{"compound": "Ba5Ta2O9Cl2", "space_group": "P6_3/mmc, no. 194", "method": "DFT-r2SCAN", "calculated minimum direct band gap [eV]": 4.15}
{"compound": "SbPO2F6", "space_group": "P-1, no. 2", "method": "r2SCAN+D4", "density [g/cm³]": 3.55, "energy relative to competing phases [meV/atom]": -26}
{"compound": "MnTaO3F", "space_group": "Pmn2_1, no. 31", "method": "r2SCAN+U", "density [g/cm³]": 6.86, "energy relative to competing phases [meV/atom]": 40}
{"compound": "TlCuCoWO6", "space_group": "P-1", "method": "r2SCAN+U", "V/N [A^3/atom]": 14}
{"compound": "Na3CuC4", "space_group": "R-3m, no. 166", "method": "DFT-r2SCAN", "density [g/cm³]": 2.08, "energy relative to competing phases [meV/atom]": 260, "cohesive energy [eV per atom]": 4.44}
{"compound": "LaMoN3", "space_group": "R3c, no. 161", "method": "DFT-HSE06", "calculated minimum direct band gap [eV]": 2.32}
{"compound": "Li2Mn5F12", "space_group": "C2/m, no. 12", "method": "DFT-PBE", "V/N [A^3/atom]": 13}
{"compound": "SrNi3", "space_group": "R-3m, no. 166", "method": "DFT-PBEsol", "density [g/cm³]": 6.23, "density of states at the Fermi level [per eV per atom]": 1.04}
{"compound": "NaLaVO4", "space_group": "P4/nmm", "method": "r2SCAN+rVV10", "V/N [A^3/atom]": 13}
{"compound": "HB2O2", "space_group": "I-42d, no. 122", "method": "DFT-PBE", "enthalpy of formation [eV per atom]": -1.5}
{"compound": "RbInH2", "space_group": "Pnma", "method": "DFT-HSE06", "calculated minimum direct band gap [eV]": 2.00}
{"compound": "4H-cadmium iodide", "space_group": "P6_3mc, no. 186", "method": "r2SCAN+rVV10", "V/N [A^3/atom]": 36, "measured": "CdI2 (P3m1): volume 35.47 Å³/atom (diffraction)"}
{"compound": "HgCd4O5", "space_group": "Cm", "method": "DFT-r2SCAN", "net magnetization [Bohr magnetons per atom]": 0.0}
{"compound": "CsMgAlF6", "space_group": "Imma, no. 74", "method": "DFT-r2SCAN", "V/N [A^3/atom]": 14}
{"compound": "Rb3NiO2(CO3)", "space_group": "P-1, no. 2", "method": "r2SCAN+U", "net magnetization [Bohr magnetons per atom]": 0.0}
{"compound": "Na2Sn3", "space_group": "P21/m", "method": "DFT-r2SCAN", "density [g/cm³]": 4.14, "cohesive energy [eV per atom]": 2.51, "density of states at the Fermi level [per eV per atom]": 0.19}
{"compound": "CsWCl5", "space_group": "C2/m", "method": "r2SCAN+rVV10", "enthalpy of formation [eV per atom]": -1.5}
{"compound": "iodine trifluoride", "space_group": "Pnma, no. 62", "method": "r2SCAN+D4", "calculated bandgap energy [eV]": 2.6}
{"compound": "ThHfN3", "space_group": "Pbam, no. 55", "method": "PBEsol, Reuss's bound at 300 K", "PBEsol Reuss bulk modulus KR at 300 K [GPa]": 163.2}
{"compound": "tellurium trioxide", "space_group": "R-3c, no. 167", "method": "r2SCAN+rVV10", "enthalpy of formation [eV per atom]": -1.0, "measured": "formation enthalpy -352 kJ/mol"}
{"compound": "K2Cu2HfS4", "space_group": "C222, no. 21", "method": "DFT-HSE06", "calculated minimum direct band gap [eV]": 3.54}
{"compound": "Sr4Cu3MnO9", "space_group": "Pm-3n", "system": "share: 10", "method": "HSE06 with 10% exact exchange", "Eg (HSE06, α = 10%) [eV]": 0.38}
{"compound": "BaLaMgTaO6", "space_group": "I-4", "system": "start: r²SCAN", "method": "GW (G0W0 from r2SCAN)", "calculated bandgap energy [eV]": 6.6}
{"compound": "Th3Ni3P4", "space_group": "I-43d, no. 220", "method": "DFT-r2SCAN", "V/N [A^3/atom]": 18}
{"compound": "CuPt-ordered Ga0.5Al0.5As", "method": "r2SCANh", "net magnetization [Bohr magnetons per atom]": 0.0}
{"compound": "CaSnF6", "space_group": "Fm-3m, no. 225", "method": "DFT-PBE", "V/N [A^3/atom]": 19}
{"compound": "V2Ru", "space_group": "I4/mmm, no. 139", "method": "r2SCAN+rVV10", "net magnetization [Bohr magnetons per atom]": 0.0}
{"compound": "Cr2ReOsB2", "space_group": "Fmm2", "method": "DFT-r2SCAN", "net magnetization [Bohr magnetons per atom]": 0.0}
{"compound": "sodium chromite", "space_group": "I-4, no. 82", "method": "DFT-r2SCAN", "enthalpy of formation [eV per atom]": -1.9, "measured": "NaCrO2 (R-3m): formation enthalpy -876.5 kJ/mol (298 K, Kubaschewski's thermochemical tables)"}
{"compound": "Ti3Pt3Al2", "space_group": "P6_3/mcm, no. 193", "system": "temperature: 1200", "method": "PET-MAD, by classical dynamics at 300 K", "linear CTE at 300 K (MD, universal potential) [ppm/°C]": 10.6}
{"compound": "CeMg8Al", "space_group": "C2/m", "method": "DFT-PBE", "net magnetization [Bohr magnetons per atom]": 0.0}
{"compound": "K2SnF6", "space_group": "Fm-3m", "method": "r2SCAN+U", "calculated minimum direct band gap [eV]": 6.58}